First-principles data

DFT (r2SCAN) run on CsTiTaO5 (space group C2/m) finished: elastic shear modulus = 39.6 GPa, elastic modulus = 102 GPa
DFT-PBE run on orthorhombic F2O3Si2 (space group Fdd2, no. 43) finished: D_calc = 1.99 g cm⁻³, energy relative to competing phases = -1 meV/atom, crystal binding energy relative to isolated atoms = 5.89 eV per atom
DFT (r2SCAN) run on cubic LiMgNaSi (space group F-43m, no. 216) finished: total magnetic moment per atom = 0.0 μB per atom
DFT (r2SCAN) run on hexagonal Gd2IrRu3 (space group P63/mmc, no. 194) finished: cell volume per atom = 18 A^3/atom
DFT (r2SCAN) run on tetragonal B2Mn2U (space group I4/mmm, no. 139) finished: D_calc = 10.00 g cm⁻³, energy relative to competing phases = 151 meV/atom, crystal binding energy relative to isolated atoms = 5.11 eV per atom, DOS(EF) = 0.87 per eV per atom
derived from G0W0 with the Bethe-Salpeter equation (from r2SCAN) run on KLiS (space group P4/nmm) finished: calculated optical bandgap mismatch relative to a target of 5.2 eV = 0.35 eV
r2SCAN+rVV10 run on tetragonal SeTa2 (space group P4/nmm, no. 129) finished: cell volume per atom = 19 A^3/atom; vs measured: volume 18.67 Å³/atom (diffraction)
DFT (r2SCAN) run on monoclinic As4Fe6Ge2Na5 (space group Cm, no. 8) finished: cell volume per atom = 20 A^3/atom